First-principles data

C2H6Cd [P21/c], at 1 GPa | r²SCAN+D3(BJ) (remark: doubtful) | electron effective mass 0.77 electron masses
hexagonal Sn2 Ta1 [P6₂22, #180] | hybrid DFT (HSE06) | volume 20.4 Å³ per atom; vs experiment: Sn2 Ta1 (Fddd): volume = 22.04 Å³/atom (diffraction)
orthorhombic Ge4 Pb1 Se5 [Immm, #71] | OFR2 | calculated band gap 0.00 eV
VSiC2 [P3m1], -1% uniaxial strain along [11-20] | DFT (r2SCAN) | density of states within about 0.4 eV of the Fermi level 0.348 states/eV per atom | energy relative to the unstrained cell 1.168 meV/atom | uniaxial stress, positive in tension -3.501 GPa
orthorhombic Ba1 N4 Pb2 Sr1 Zn2 [Amm2, #38], at the lattice parameters of BaSrCa₂Zn₂N₄ | DFT (r2SCAN) | mean distance to the nearest neighbour 2.081 Å | mean distance from the Pb site to its first shell of neighbours 2.636 Å
cinnabar-type mercury(II) selenide, applied [112̄0]–[11̄00] shear of +3.6% | GW (G0W0@HSE06) | calculated band gap 1.70 eV; vs experiment: unstrained HgSe (F-43m): band gap = 0.0 eV (zero-gap material)
tetragonal As2 Cu1 U1 [P4/nmm, #129] | SevenNet-0 (machine-learned potential) | bulk modulus 107 GPa
Na2MgHgF6 [R3], R3 order with 50% unlike pairs | DFT (PBEsol) | energy relative to the R3 order with 100% unlike pairs 3.453 meV/atom
tetragonal Be1 Ge1 N2 [I4̄2d, #122] | MS0 | volume 9.1 Å³ per atom
trigonal Mn8 Nb1 Ni3 [P3m1, #156] | SevenNet-l3i5 (machine-learned potential) | formation energy 0.01 eV per atom
monoclinic Cr1 N5 Ti2 Zr2 [Cm, #8], uud spin arrangement | sX-LDA | largest spin moment on one atom 3.027 μB
monoclinic C₄H₁₂CuN₂O₄ [P2₁/c, #14], external pressure of 2 GPa | optB86b-vdW+U | largest spin moment on one atom 0.678 μB